Computed values

Within SevenNet-l3i5 (machine-learned potential), WMnB4 (P21/m) is found to have a mean atomic volume of 8.7 Å³ per atom.

Within EAM (force field), FeCo6Ni2 (C2/m) is found to have a mean atomic volume of 11.1 Å³ per atom.

Within DFT-PBEsol, SnRu2U2 (P4/mbm) is found to have a mean atomic volume of 19.2 Å³ per atom.

Mo2SeTe3 (P2/m) was studied in rVV10, where its mean atomic volume equals 25.3 Å³ per atom.

ZnMgSSe (P63mc) was studied in DFT-HSE06, where its mean atomic volume equals 22.9 Å³ per atom.

Within DFT-r2SCAN, Rb4CsBr5 (Immm) is found to have a mean atomic volume of 43.1 Å³ per atom.

In2TeS (Ima2) was studied in DFT (LDA), where its mean atomic volume equals 26.5 Å³ per atom.

Within DFT-PBEsol, L12 Pd3Fe is found to have a mean atomic volume of 14.0 Å³ per atom.

BaZrWN4 (P21/m) was studied in PET-OMAD-S (machine-learned potential), where its mean atomic volume equals 16.7 Å³ per atom.

dimagnesium silicide (Fm-3m) was studied in SCAN, where its mean atomic volume equals 21.0 Å³ per atom. As measured, Mg2Si (Fm-3m) has a volume of 21.34 Å³/atom (diffraction).

Within DFT-r2SCAN, Zn4Ag (C2/m) is found to have a mean atomic volume of 14.8 Å³ per atom.

Pt3Co3Ti2 (R-3m) was studied in DFT-PBEsol, where its mean atomic volume equals 13.2 Å³ per atom.